First-principles data

formula	space group	functional	result	measured
ZrGa	I41/amd	r2SCAN	average volume per atom 19.2 A^3/atom	volume 19.20 Å³/atom (diffraction)
(011)-oriented BaIrB2 surface	Amm2	r2SCAN	surface formation energy 0.80 J/m²	-
TiSiSe	P4/nmm	HSE06	computed electronic band gap 0.00 eV	-
strontium silicofluoride	R-3	r2SCAN+U, at the ground state's structure	estimated energy gap from the Eu²⁺ 5d level to the bottom of the conduction band 0.85 eV	-
GaAs, doped with 10^17.4 cm⁻³ Zn, grown at 400 °C with anion share 0.7	-	VASP (PBEsol)	log10 of the hole concentration in cm⁻³ 17.37; log₁₀(solubility/cm⁻³) 20.35; solute supersaturation Δμ -0.773 eV	-
Sm2PaPO4	R-3m	r2SCAN	average volume per atom 16.1 A^3/atom	-
Zr2N2S	P-3m1	r2SCAN	formation enthalpy -1.97 eV/atom	-
HfTeSe	P3m1	optB86b-vdW	crystallographic density Dx 7.66 g/cm3; energy above the lowest-energy combination of other phases 11 meV per atom; density of states at the Fermi level 0.23 per eV per atom	-
Sc3AlN	Pm-3m	r2SCAN	average volume per atom 17.1 A^3/atom	-
(10-12)-oriented SrAlSi surface	P-6m2	r2SCAN+rVV10	surface formation energy 1.07 J/m²	-
H3CO–Si(O)(O)–Si–OH surface dimer under −2% strain	-	PBE	energy cost of strain and steric crowding 0.79 eV per dimer; ionization potential 4.06 eV	-
SrCd2Br6	R-3	r2SCAN	DOS effective mass of electrons mde 0.37 m0; electron effective mass in the lightest direction 0.37 m0; electron effective mass in the heaviest direction 0.41 m0; splitting between the lowest and next conduction bands at the conduction band minimum 1.29 eV; density of states effective mass of holes mdh 9.01 m0; smallest principal effective mass of holes 1.76 m0	-
ThNiSb	Pnma	r2SCAN	total magnetic moment per atom 0.00 μB per atom	-
PbTi2SnO6	R-3	r2SCAN+rVV10	average volume per atom 15.4 A^3/atom	-
oxygen-bridged dimer NC–Si(NH)–O–Si–H on a surface strained by +0.5%	-	PBE	energy cost of strain and steric crowding 1.06 eV per dimer; ionization potential 6.77 eV	-
Ca3AsBr3	Pm-3m	r2SCAN with spin-orbit coupling	r2SCAN Rashba coefficient αR at the CBM 0.00 eV Å; r2SCAN VBM valley splitting 0.000 meV	-